Within G0W0@r2SCAN, plus r2SCAN's shift by spin-orbit coupling, cubic YPtSb in F-43m, #216 (based on the r2SCAN crystal structure) is found to have a calculated band gap of 0.3 eV. When it is measured, the band gap is 0.16 eV (high-temperature resistivity).
Within r2SCAN+rVV10, the 197Au Mössbauer effect in tetragonal PuAuBi2 in P4/nmm, #129 is found to have an electric quadrupole splitting at the gold nucleus of -0.71 mm/s, a gold electric field gradient (V_zz) of -6.66 ×10²¹ V/m² and an Au quadrupolar asymmetry parameter η_Q of 0.00.
Within r2SCAN meta-GGA, triclinic AgH3C5O3S in P-1, #2 (T/K = 300) is found to have a 100 × τ_4ph⁻¹/τ_total⁻¹ for heat-carrying modes of 20 and a 100 × κ_C/(κ_P + κ_C) of 21.
Within r2SCAN meta-GGA, Zr4AuGaC2 in P-6m2 is found to have a gold electric field gradient (V_zz) of -27.1 ×10²¹ V/m², an Au quadrupolar asymmetry parameter η_Q of 0.00, a size of the Au NMR quadrupolar coupling C_Q of 358 MHz and a frequency of the uppermost Au NQR line of 179 MHz.
GaGeS in R-3m was studied in HSE06 with spin–orbit coupling, where its intrinsic S_aa(300 K) equals 63 μV K⁻¹ and its intrinsic S_cc(300 K) equals -1226 μV K⁻¹.
rhombohedral Ra2AmTaO6 in R-3, #148 was studied in HSE06 hybrid DFT, where its calculated direct gap E_g^dir equals 3.20 eV.
Within r2SCAN meta-GGA, SrB2O4 in Pbcn (at 300 K) is found to have a median v_g of heat-carrying phonons along the direction of lowest κ of 2.0 km s⁻¹ and a median lifetime of phonons carrying heat along the worst-conducting direction of 10 ps.
a MnSe (100)/Si (100) junction was studied in r2SCAN+rVV10 with HSE06 band edges, where its E_v(film) - E_v(substrate) equals -0.93 eV and its E_c(film) - E_c(substrate) equals 0.15 eV.
amorphous Sb–Te–S (12 at.% Sb, 78 at.% Te and 10 at.% S) was studied in r2SCAN with HSE06's shift, where its calculated Tauc optical gap equals 0.824 eV and its index of refraction at 1550 nm equals 4.035.
Rb3Cu2MgCl9 in P-3m1 was studied in r2SCAN meta-GGA, where its energy above hull (E_hull) equals 42 meV per atom.
Within r2SCAN+U, monoclinic LiAgCoF6 in C2/c, #15 is found to have an average Li Bader charge of 0.92 e, an average Ag Bader charge of 1.33 e, an average Co Bader charge of 1.98 e and an average F Bader charge of -0.71 e.
orthorhombic CsIrWO6 in Imma, #74 was studied in r2SCAN meta-GGA, where its net spin moment μ_S from a spin-orbit calculation equals 0.19 μB per formula unit.